{"compound": "orthorhombic SnCdPtCa", "space_group": "Amm2", "system": "+3% (010) biaxial strain", "method": "GGA-PBEsol", "cell length a [angstrom]": 8.000, "lattice constant b [angstrom]": 4.247, "unit-cell edge length c [angstrom]": 10.63, "crystallographic density Dx [g/cc]": 8.572, "average nearest-neighbour interatomic distance [angstrom]": 2.827, "shortest Sn–neighbor distance in the first coordination shell [angstrom]": 2.733}
{"compound": "M'-TaDyO4", "system": "ε_[010] = -3%, uniaxial", "experiment": "TaDyO4 (P2/c): a = 5.129 Å (300 K, synchrotron powder XRD, on the paper's own axes)", "method": "GGA-PBEsol", "remark": "not the ground state", "cell length a [angstrom]": 5.163, "lattice constant b [angstrom]": 5.272, "unit-cell edge length c [angstrom]": 5.341, "crystallographic density Dx [g/cc]": 9.385, "average nearest-neighbour interatomic distance [angstrom]": 1.980, "shortest Ta–neighbor distance in the first coordination shell [angstrom]": 1.876}
{"compound": "rhombohedral Si5C4Sn", "space_group": "R3m", "system": "at 4.5 GPa", "method": "rev-vdW-DF2", "cell length a [angstrom]": 3.052, "unit-cell edge length c [angstrom]": 47.97, "crystallographic density Dx [g/cc]": 3.954, "average nearest-neighbour interatomic distance [angstrom]": 1.901, "shortest Sn–neighbor distance in the first coordination shell [angstrom]": 2.249, "largest Sn–ligand distance in the first coordination shell [angstrom]": 2.249}
{"compound": "tetragonal Pt3CoFe4", "space_group": "I4/mmm", "system": "+2.4% (001) biaxial strain", "method": "GGA-PBE", "cell length a [angstrom]": 3.902, "unit-cell edge length c [angstrom]": 14.31, "crystallographic density Dx [g/cc]": 13.22, "average nearest-neighbour interatomic distance [angstrom]": 2.624, "shortest Co–neighbor distance in the first coordination shell [angstrom]": 2.601, "largest Co–ligand distance in the first coordination shell [angstrom]": 2.759}